Computed values

At the r²SCAN+rVV10 level, InGa3Al2P6 [R3, No. 146] shows a theoretical largest energy gap near the Fermi level of 1.761 eV and a theoretical gap between the highest occupied and lowest unoccupied levels of 1.761 eV.
At the DFT (PBE) level, palladium(II) selenide [P4_2/m, No. 84] (remark: doubtful: the average over energy may be far from the value at the Fermi level itself, and can even change the other way) shows a density of states N(E) averaged over approximately E_F ± 0.4 eV of 0.215 states/eV per atom.
At the r²SCAN+rVV10 level, Fe substituting for Co in YCoGa5 [P4/mmm] (1 in 4) shows a density of states N(E) averaged over approximately E_F ± 0.4 eV of 0.306 states/eV per atom.
According to DFT (PBE), the (100) surface plane of NbMo [Cmmm, No. 65] (6.5 Å film) has an average nearest-neighbor distance of 2.647 Å, a distance between the top and bottom atomic planes of the slab of 4.754 Å and a shortest interatomic distance of 2.625 Å.
At the DFT (PBEsol) level, the (100) surface plane of MgCuSe2 [Pmn2_1, No. 31] (4.0 Å film) shows a workfunction of 5.54 eV.
According to MACE-MPA-0 (machine-learned potential), Co4HfZrSi3Ge [Amm2, No. 38] has a B_0 of 181 GPa.
According to SevenNet-0+D3(BJ) (machine-learned potential), a two-dimensional crystal of In2SeS [R3m, No. 160] (2 layers) has a cleavage energy E_cl of 0.31 J m⁻².
At the DFT (PBEsol) level, K6MnCl8 [Fm-3m, No. 225] (remark: doubtful) shows a harmonic average of the effective mass of holes over crystal directions of 6.649 m_0.
According to DFT-LDA, InGaSe2 [P4/mmm, No. 123] has a density of states N(E) averaged over approximately E_F ± 0.4 eV of 0.394 states/eV per atom.
According to PBE+D3(BJ), Ag3In2BiO6 [C2/m] (remark: doubtful: it includes the strain energy of another functional's geometry) has a mixing enthalpy with respect to R-3m AgInO2 and R-3m AgBiO2 of -8.063 meV per atom.
According to DFT (PBEsol), a (110)-oriented slab of ZrSnS4 (about 8 Å thick ({100} on the underlying cubic axes)) has an electron affinity of 5.30 eV.
At the EAM (force field) level, the (101) surface plane of Zr2Ni [I4/mcm, No. 140] (8.0 Å film) shows a specific surface energy of 1.90 J m⁻².
At the DFT (PBE) level, mercury at the indium position in CuPt-ordered InGaP2 [R3m, No. 160] (1 in 7) shows a unit cell dimension a of 4.034 Å, a c-axis length of 20.04 Å, a ⟨d⟩ from the doped site to its 4 NNs of 2.531 Å and a relative change in mean atomic volume of -0.404 %.
At the DFT-LDA level, a neutral Sn vacancy in SnSiO4 [I41/amd] (36-atom cell) shows a net spin magnetisation per cell of 0.000 Bohr magnetons and a maximum spin magnetic moment on a single atom of 0.000 Bohr magnetons.
According to DFT (PBE), the (010) surface of CuInSeS [Cc] (11.9 Å film) has a theoretical energy gap of 0.71 eV. Measurements on bulk CuInSeS (alloy, I-42d) find a band gap of 1.2 eV.
At the MS2 level, β-silicon nitride shows a theoretical largest energy gap near the Fermi level of 4.720 eV and a theoretical gap between the highest occupied and lowest unoccupied levels of 4.720 eV. In experiments on Si3N4 (amorphous), the band gap is 5.0 eV (298 K).
At the DFT (PBE) level, the (11-20) surface plane of PtCuAl3 [P3m1, No. 156] (8.5 Å film) shows a density of states N(E) averaged over approximately E_F ± 0.2 eV of 0.293 states/eV per atom.
According to DFT-LDA, TiSn2S3Se3 [P3m1] has a density of states N(E) averaged over approximately E_F ± 0.4 eV of 0.178 states/eV per atom, a shear modulus (VRH average) of 25.42 GPa, a Young's modulus E in the Hill approximation of 63.26 GPa, an elastic constant C11 of 133.8 GPa, an elastic constant C12 of 34.90 GPa and an elastic constant C13 of 19.01 GPa.
According to DFT (PBE), Si7CGe6 [Cm, No. 8] has an E_f of 0.14 eV/atom.
At the DFT (PBEsol) level, a neutral vacant germanium site (site 6 of 9) in Ge3Si [Cm, No. 8] (36-atom cell, Ge-rich) (remark: doubtful) shows a formation energy of 2.12 eV.
According to DFT (PBEsol), the (11-20) surface of Y2Ni2BiSb [R3m] (4.5 Å film) has a theoretical energy gap of 0.32 eV.
According to vdW-DF2, Sb substituting for Pb in Cs2PbO3 [Cmc21] (1 in 6) (remark: doubtful) has a net spin magnetisation per cell of 0.443 Bohr magnetons and a maximum spin magnetic moment on a single atom of 0.060 Bohr magnetons.
At the hybrid DFT (HSE06) level, carbon at the oxygen position in rutile hafnium oxide (1 in 16) (remark: doubtful) shows a theoretical largest energy gap near the Fermi level of 1.285 eV. As measured, undoped HfO2 (phase not stated) has a band gap of 5.5 eV (bulk).
At the DFT (PBEsol) level, chlorine at the selenium position (next to 4 Pb and 2 Sn) in PbSn4Se5 [I4/mmm, No. 139] (10% Cl) shows a theoretical gap between the highest occupied and lowest unoccupied levels of 0.000 eV.